Calculated properties

Within DD-r2SCANH, A-type La2O3 ([1-100], [0001] shear strain component = +3%) is found to have a calculated band gap of 6.02 eV. In the lab, unstrained La2O3 (P-3m1) shows a band gap of 5.4 eV (single crystal, optical absorption edge).
Within PBEsol, Pt2Sn3 (P2_1/m, no. 11) (biaxially strained by +3% in the (010) plane) is found to have a calculated band gap of 0.00 eV.
Within GW (G0W0@PBEsol), C4H4O2 (P2_1, no. 4) (+3% biaxial strain in (001), no Poisson relaxation) is found to have a calculated band gap of 6.99 eV.
Within PBEsol+D3(BJ), Cd4STe3 (P-43m, no. 215) is found to have a calculated band gap of 0.73 eV.